Computed values

formula & space group & case & method & V/N [Å3/atom] & measured \\
\hline
NiAs-type SnCu & P63/mmc & - & DFT-PBEsol & 18.3 & volume = 19.33 Å³/atom (diffraction) \\
BaCu & P63/mmc & - & DFT (r2SCAN) & 35.7 & - \\
2H-YCuO2 & P63/mmc & -1% biaxial strain in the (0001) plane & BLYP & 15.9 & - \\
C54 TiGe2 & Fddd & - & PET-OMAD-S (machine-learned potential) & 15.5 & volume = 15.97 Å³/atom (diffraction) \\